Computed values

N-site C in AgNO$_2$ (silver nitrite) (space group Imm2) (substituted fraction x = 1/8) was studied in r²SCAN+D3(BJ), where its lattice constant a equals 3.206 Å, its lattice constant b equals 6.330 Å, its lattice constant c equals 5.130 Å, its mean distance from the doped site to its 2 nearest neighbours equals 1.235 Å and its change in volume per atom equals -0.151 %.

Rh-site Zn in IrRhAl$_4$ (space group I4/mmm) (substituted fraction x = 1/4) was studied in DFT-PBE, where its lattice constant a equals 6.106 Å, its lattice constant c equals 5.533 Å, its mean distance from the doped site to its 10 nearest neighbours equals 2.660 Å and its change in volume per atom equals -0.015 %.

Hf$_2$Zr$_3$N$_5$ (space group C2/m) was studied in DFT-PBEsol, where its lattice constant a equals 10.65 Å, its lattice constant b equals 3.200 Å and its lattice constant c equals 7.847 Å.

Within DFT-PBEsol, Si-site As (next to 5 Co and 3 Fe) in Fe$_3$Co$_3$Si$_2$ (space group R3m) (doped with 12.5% arsenic) is found to have a lattice constant a of 3.929 Å, a lattice constant c of 19.27 Å, a mean distance from the doped site to its 8 nearest neighbours of 2.425 Å and a change in volume per atom of 0.819 %.

Mn3As2 (space group C2/m) was studied in DFT-PBEsol, where its lattice constant a equals 12.34 Å, its lattice constant b equals 3.473 Å, its lattice constant c equals 8.215 Å, its density equals 7.857 g/cm³, its mean distance to the nearest neighbour equals 2.412 Å and its β of the conventional cell equals 130.9 °. When it is measured, a = 13.167, b = 3.681, c = 8.988 Å (monoclinic, room-temperature stable, 250 K, neutron powder diffraction, on the paper's own axes).

HfPdSi (space group Pnma) was studied in DFT-PBEsol, where its lattice constant a equals 6.540 Å, its lattice constant b equals 3.864 Å, its lattice constant c equals 7.532 Å, its density equals 10.92 g/cm³, its mean distance to the nearest neighbour equals 2.554 Å and its shortest distance between two atoms equals 2.469 Å. Measurements on it find a = 6.57, b = 3.874, c = 7.565 Å (diffraction, on the paper's own axes).

MoGeSi (space group I4mm) was studied in DFT-PBEsol, where its lattice constant a equals 3.243 Å, its lattice constant c equals 8.006 Å, its density equals 7.755 g/cm³, its mean distance to the nearest neighbour equals 2.616 Å and its shortest distance between two atoms equals 2.614 Å.

S substituting for Sb (site 2 of 2) in Ga4Sb3Bi (space group P-4m2) (1 in 12) was studied in DFT-PBE, where its lattice constant a equals 4.439 Å, its lattice constant c equals 12.41 Å, its mean distance from the doped site to its 4 nearest neighbours equals 2.571 Å and its change in volume per atom equals -0.955 %.